Calculated properties

Crystal	Space group	System	experiment	Method	Remark	Result
Fe-Co-Ni compound Fe8Co5Ni3	P2/m	-1.6% biaxial strain in the (001) plane	-	PBE	-	a 6.030 Å; cell parameter along the b axis 3.020 Å; lattice constant c 10.03 Å; volumetric mass density 8.390 g/cm^3; average nearest-neighbor distance 2.440 Å; minimum distance from Co to its nearest neighbors 2.424 Å
Sn	Cmmm	-	-	LDA	doubtful	average DOS within approximately ±0.2 eV of the Fermi level 0.525 states/eV per atom
Pd-Ni-Zn compound PdNiZn2	P4/mmm	-	-	PBE	-	average DOS within approximately ±0.2 eV of the Fermi level 0.423 states/eV per atom; average vF 5.739 10⁵ m/s; second-order elastic constant C11 138.7 GPa; second-order elastic constant C12 154.9 GPa; second-order elastic constant C13 132.7 GPa; second-order elastic constant C33 175.2 GPa
potassium silver gallium chloride K2AgGaCl6	Fm-3m	-1% biaxial strain in the (111) plane	-	PBEsol	-	a 9.958 Å; volumetric mass density 3.152 g/cm^3; average nearest-neighbor distance 2.621 Å; minimum distance from Cl to its nearest neighbors 2.373 Å; longest center-to-vertex distance in the Cl coordination polyhedron 2.606 Å; strain component in the direction normal to (111) 1.330 %
Ge2Si2TaTi3	Pmmm	-	-	PBE	-	mean atomic volume 15.8 Å³ per atom
hafnium chromium niobium nitride HfCrNbN3	I4mm	-	-	LAK	doubtful: it includes the strain energy of another functional's geometry	formation enthalpy -1.19 eV per atom
lisitsynite (BKO6Si2)	-	+1.5% uniaxial strain along [001]	-	r2SCAN	-	average electron effective mass 0.52 m₀
La-Cu compound LaCu2	P6/mmm	-	volume = 20.81 Å³/atom (diffraction)	SevenNet-l3i5 (machine-learned potential)	-	mean atomic volume 20.7 Å³ per atom
ordered Sn1.5Ge1.5N4	Pm	+2.25% biaxial strain in the (001) plane	-	BLYP	doubtful	harmonic mean of the directional hole effective masses 5.600 m₀
ε-Ag3Sn	Pmmn	+2.4% biaxial strain in the (001) plane, other dimensions held	-	PBEsol	doubtful: the k-mesh, or the interpolation on it, may be too coarse	average DOS within approximately ±0.2 eV of the Fermi level 0.255 states/eV per atom
bismuth ruthenium oxide BiRuO3	R3c	-3% uniaxial strain along [0001]	-	MACE-MPA-0 (machine-learned potential)	-	total energy per atom referenced to zero strain 2.536 meV per atom; uniaxial stress σ (positive in tension) -2.090 GPa
Pt-Pd compound PtPd2	I4/mmm	+2% uniaxial strain along [100], other dimensions held	-	PBE	-	average nearest-neighbor distance 2.788 Å; minimum distance from Pt to its nearest neighbors 2.788 Å; longest center-to-vertex distance in the Pt coordination polyhedron 2.844 Å
lithium silver manganese oxide LiAgMn2O4	P2/m	spins alternating (001) planes	-	PBE	-	volumetric mass density 5.413 g/cm^3; average nearest-neighbor distance 1.999 Å
Pb6Se5Te	P3m1	-	-	SevenNet-0 (machine-learned potential)	without LO-TO splitting	top zone-centre optical mode 131 1/cm
CaGa3H3Sn3Sr2	R3	-	-	PBEsol	-	second-order elastic constant C13 20.31 GPa; second-order elastic constant C33 55.06 GPa; second-order elastic constant C44 31.56 GPa; Poisson's ratio νH in the Hill approximation 0.202; longitudinal acoustic velocity (polycrystalline average) 4.136 km/s; isotropic aggregate VS 2.529 km/s
indium gallium aluminum nitride In2Ga2AlN5	R3m	+2% uniaxial strain along [11-20]	-	LDA	-	a 3.058 Å; lattice constant c 37.69 Å; volumetric mass density 7.509 g/cm^3; average nearest-neighbor distance 2.121 Å; minimum distance from Ga to its nearest neighbors 2.074 Å; longest center-to-vertex distance in the Ga coordination polyhedron 2.182 Å
CoNi4Si10	Immm	-2% biaxial strain in the (100) plane	-	r2SCAN	-	average DOS within approximately ±0.4 eV of the Fermi level 0.175 states/eV per atom; total energy per atom referenced to zero strain 10.36 meV per atom; avg. in-plane stress (+ = tension) -6.611 GPa
vanadium iron cobalt germanide VFeCoGe	F-43m	-0.75% uniaxial strain along [111]	unstrained VFeCoGe (alloy, Im-3m): saturation moment per atom = 0.4481 μB (100 K, magnetization isotherm to 3 T)	LAK	doubtful	net spin moment 0.50 μ_B/atom
ordered CaTe0.5Se0.5	P4mm	P4mm order with 50% unlike pairs	-	MACE-MPA-0 (machine-learned potential)	-	formation enthalpy -1.83 eV per atom
hafnium titanium nitride Hf3Ti4N7	C2/m	-	-	r2SCAN	-	average DOS within approximately ±0.4 eV of the Fermi level 0.401 states/eV per atom
Mg4As2Se	P-6m2	-	-	PET-OMat-S (machine-learned potential)	doubtful: the cell is unstable against strain in DFT	second-order elastic constant C11 66.41 GPa; second-order elastic constant C12 38.37 GPa; second-order elastic constant C13 19.02 GPa; second-order elastic constant C33 76.37 GPa; second-order elastic constant C44 -0.04 GPa
Ge2HfO8Zr	I-4	-	-	PBEsol	doubtful	harmonic mean of the directional hole effective masses 1.399 m₀
B2 FRb	-	-	FRb (NaCl structure, Fm-3m): density = 3.8665 g/cm³	PBE	-	volumetric mass density 4.207 g/cm^3; average nearest-neighbor distance 2.992 Å; a 3.455 Å; closest interatomic contact involving rubidium 2.992 Å
tungsten silicide WSi	P-6m2	-	-	AM05	-	average DOS within approximately ±0.2 eV of the Fermi level 0.326 states/eV per atom; average vF 4.876 10⁵ m/s
hafnium titanium nitride Hf2Ti5N7	C2/m	C2/m order with 43% unlike pairs	-	r2SCAN	-	mean atomic volume 10.2 Å³ per atom
CoCuSn2	Pmn21	-	-	r2SCAN	-	average DOS within approximately ±0.2 eV of the Fermi level 0.447 states/eV per atom
copper aluminum sulfide CuAlS2	P6_3/mmc	-	CuAlS2 (chalcopyrite, I-42d): band gap = 3.5 eV	HSE06	-	computed min. direct gap 2.719 eV
AsGeMgP	R3m	-	-	vdW-DF-cx	-	average DOS within approximately ±0.2 eV of the Fermi level 0.342 states/eV per atom
scandium aluminum nitride Sc5Al2N7	R-3m	-	-	PET-OMat-S (machine-learned potential)	-	mean atomic volume 10.7 Å³ per atom
rhenium sodium chloride ReNa2Cl6	R-3	-	-	rVV10	not the ground state	wavenumber of the lowest-lying optical phonon at the Brillouin zone centre (negative if imaginary) 54.50 1/cm
Gd-Pd-Zn compound Gd6Pd13Zn4	Im-3m	-	-	PBE+U	-	net spin moment 1.88 μ_B/atom
Cl6PbSi	C2	+2.4% uniaxial strain along [100]	-	LAK	-	harmonic mean of the directional hole effective masses 2.286 m₀